{"formula": "Mo₃ReS₈", "sg": "P6̄m2", "xc": "PBE+D3(BJ)", "lattice constant a [Å]": 3.148, "lattice constant c [Å]": 24.02, "density [g/cm³]": 5.885, "mean distance to the nearest neighbour [Å]": 2.398, "shortest distance from Re to its first shell of neighbours [Å]": 2.394, "longest distance from Re to its first shell of neighbours [Å]": 2.394}
{"formula": "MgPbSSe", "sg": "R3m", "xc": "GGA-PBE", "lattice constant a [Å]": 4.036, "lattice constant c [Å]": 20.30, "density [g/cm³]": 5.961, "mean distance to the nearest neighbour [Å]": 2.796, "shortest distance from Se to its first shell of neighbours [Å]": 2.815, "longest distance from Se to its first shell of neighbours [Å]": 3.034}
{"formula": "TiMoN₂", "sg": "P6̄m2", "case": "under biaxial strain of -0.5% in the (0001) plane", "xc": "r2SCAN meta-GGA", "lattice constant a [Å]": 2.955, "lattice constant c [Å]": 10.40, "density [g/cm³]": 7.255, "mean distance to the nearest neighbour [Å]": 2.124, "shortest distance from Mo to its first shell of neighbours [Å]": 2.166, "longest distance from Mo to its first shell of neighbours [Å]": 2.194}
{"formula": "NbAsI", "sg": "Cm", "case": "-1.5% strain applied along the [100] axis", "xc": "GGA-PBE", "lattice constant a [Å]": 19.21, "lattice constant b [Å]": 3.625, "lattice constant c [Å]": 6.690, "density [g/cm³]": 6.303, "mean distance to the nearest neighbour [Å]": 2.622, "shortest distance from Nb to its first shell of neighbours [Å]": 2.455}
{"formula": "Pb₂TiTaO₆", "sg": "P4/mmm", "xc": "GGA-PBEsol", "lattice constant a [Å]": 3.989, "lattice constant c [Å]": 7.987, "density [g/cm³]": 9.659, "mean distance to the nearest neighbour [Å]": 2.135, "shortest distance from Pb to its first shell of neighbours [Å]": 2.693, "longest distance from Pb to its first shell of neighbours [Å]": 2.957}
{"formula": "ordered NiGa₀.₅Al₀.₅", "sg": "P4/mmm", "case": "under biaxial strain of +1% in the (110) plane", "xc": "GGA-PBE", "lattice constant a [Å]": 4.086, "lattice constant c [Å]": 2.956, "density [g/cm³]": 7.206, "mean distance to the nearest neighbour [Å]": 2.522, "shortest distance from Ga to its first shell of neighbours [Å]": 2.522, "longest distance from Ga to its first shell of neighbours [Å]": 2.522}
{"formula": "Pd₃Bi₂Se₂", "sg": "C2/m", "case": "under biaxial strain of -1% in the (100) plane", "xc": "GGA-PBE", "lattice constant a [Å]": 12.00, "lattice constant b [Å]": 8.483, "lattice constant c [Å]": 8.451, "density [g/cm³]": 9.437, "mean distance to the nearest neighbour [Å]": 2.589, "shortest distance from Se to its first shell of neighbours [Å]": 2.480, "expt.": "Pd3Bi2Se2 (C2/m): a = 11.748, b = 8.433, c = 8.422 Å (293 K, X-ray powder diffraction, on the paper's own axes)"}
{"formula": "alpha-copper indium diselenide", "case": "+2.25% strain applied along the [110] axis", "xc": "GGA-PBE", "lattice constant a [Å]": 5.941, "lattice constant c [Å]": 11.64, "density [g/cm³]": 5.437, "mean distance to the nearest neighbour [Å]": 2.502, "shortest distance from Se to its first shell of neighbours [Å]": 2.450, "longest distance from Se to its first shell of neighbours [Å]": 2.670, "expt.": "unstrained CuInSe2 (chalcopyrite, I-42d): a = 5.782 Å, density 5.65 g/cm³"}
{"formula": "Zn₂AsI", "sg": "R3m", "xc": "GGA-PBEsol", "lattice constant a [Å]": 4.156, "lattice constant c [Å]": 21.46, "density [g/cm³]": 5.160, "mean distance to the nearest neighbour [Å]": 2.468, "shortest distance from As to its first shell of neighbours [Å]": 2.345, "longest distance from As to its first shell of neighbours [Å]": 2.401}
{"formula": "gadolinium oxyselenide", "sg": "P3̄m1", "case": "-1.2% strain applied along the [0001] axis", "xc": "GGA-PBE", "lattice constant a [Å]": 3.920, "lattice constant c [Å]": 6.831, "density [g/cm³]": 7.774, "mean distance to the nearest neighbour [Å]": 2.442, "shortest distance from O to its first shell of neighbours [Å]": 2.302, "longest distance from O to its first shell of neighbours [Å]": 2.335, "expt.": "unstrained Gd2O2Se (P-3m1): a = 3.891, c = 6.883 Å (single crystal, single-crystal diffraction)"}
{"formula": "CoPt₂NiSi₂", "sg": "R3m", "xc": "r2SCAN meta-GGA", "lattice constant a [Å]": 4.084, "lattice constant c [Å]": 17.75, "density [g/cm³]": 10.96, "mean distance to the nearest neighbour [Å]": 2.317, "shortest distance from Si to its first shell of neighbours [Å]": 2.235, "longest distance from Si to its first shell of neighbours [Å]": 2.847}
{"formula": "Rb₂V₈O₁₇", "sg": "C2/m", "xc": "PBE+U", "lattice constant a [Å]": 16.06, "lattice constant b [Å]": 3.887, "lattice constant c [Å]": 11.93, "β of the conventional cell [°]": 97.00}